DFT results

According to TM, Cu3Au-type NbIr3 (2 GPa) has a volume of 14.6 Å³/atom. When NbIr3 (Pm-3m) at ambient pressure is measured, the volume is 14.75 Å³/atom (diffraction).